[SevenNet-0 (machine-learned potential)] rhombohedral Sr4PtO6 (space group R-3c), +1% [1-100] uniaxial strain: atomic volume = 15.4 Å^3/atom [experiment: unstrained Sr4PtO6 (R-3c): volume 14.81 Å³/atom (diffraction)]
[DFT (PBEsol)] rhombohedral InScO3 (space group R3): heat of formation = -2.56 eV per atom